DFT results

1. beta-NiMn, gold at the nickel position, 1 in every 16 substituted: r2SCAN meta-GGA electronic DOS in a window of about ±0.4 eV centered on the Fermi energy 0.504 states/eV per atom, spin polarization near E_F -39.62 %, total magnetic moment per cell 76.03 Bohr magnetons, largest on-site spin moment 3.883 Bohr magnetons
2. Mg3BN3 [P63/mmc], Cr substituting for Mg (4-fold site), 1 in 18: vdW-DF2 (remark: doubtful: it includes the strain energy of another functional's geometry) ΔE_sub 3.01 eV
3. C11b Cr₂Al, copper at the chromium position, 1 in every 18 substituted: HSE06 hybrid DFT ΔE_sub -0.43 eV
4. cubic PtZnIn [No. 216], (1 1 0) surface, 8.7 Å thick film: PET-OMAD-S (machine-learned potential) surface energy per unit area 0.94 J m-2
5. rhombohedral VMo₂C₂ [No. 166], (112̄0) surface, 10.3 Å thick film: mBEEF work function φ 4.14 eV
6. orthorhombic Ba₅Pd₂Bi [No. 69], neutral bismuth antisite on the palladium site, periodic cell with 32 atoms: DFT (PBEsol) electronic DOS in a window of about ±0.4 eV centered on the Fermi energy 0.779 states/eV per atom
7. Ti5NbAl2C4 [P3m1]: r2SCAN+SOC electronic DOS in a window of about ±0.4 eV centered on the Fermi energy 0.318 states/eV per atom
8. LiGaSi [F-43m], (110) surface, 22.6 Å film: DFT (PBEsol) surface energy per unit area 0.92 J m-2
9. trigonal MgMnTeO₆ [No. 149], neutral manganese interstitial, periodic cell with 27 atoms: PBEsol+SOC (remark: not the ground state) total magnetic moment per cell 9.993 Bohr magnetons, largest on-site spin moment 2.572 Bohr magnetons, magnitude of the largest atomic orbital magnetic moment 0.021 Bohr magnetons
10. tetragonal Ni₁₂AlSi₃ [No. 123]: r2SCAN meta-GGA length of lattice vector a 3.478 Å, c 13.92 Å
11. rhombohedral GdTlSe₂ [No. 166]: HSE06 hybrid DFT (remark: doubtful: it includes the strain energy of another functional's geometry) formation energy per atom -1.53 eV per atom
12. hexagonal CaMg₃ [No. 194]: optB88-vdW electronic DOS in a window of about ±0.4 eV centered on the Fermi energy 0.613 states/eV per atom
13. Sc2Ru3Al [Cmmm], (010) surface, 6.6 Å film: DFT (PBEsol) surface energy per unit area 2.12 J m-2
14. Ir2Rh3 [P21/m]: DFT (PBEsol) electronic DOS in a window of about ±0.2 eV centered on the Fermi energy 1.113 states/eV per atom, modulus of rigidity (Hill average) 202.5 GPa, Young's modulus (Voigt–Reuss–Hill average) 505.0 GPa, Poisson's ratio (Hill) 0.247, isotropic aggregate V_P 5.991 km/s, v_t (polycrystal) 3.472 km/s
15. CdZnTe2 [Pmc21], (110) surface, 11.5 Å film: DFT (PBEsol) electron affinity χ 3.82 eV
16. kesterite copper zinc germanium sulfide [No. 82], tin at the germanium position, 1 in every 4 substituted: HSE06 hybrid DFT theoretical maximum gap around the Fermi energy 1.783 eV, theoretical gap between the highest occupied and lowest unoccupied levels 1.783 eV; vs observed: undoped Cu2ZnGeS4 (I-4): band gap 2.25 eV (single crystal, spectroscopic ellipsometry at room temperature)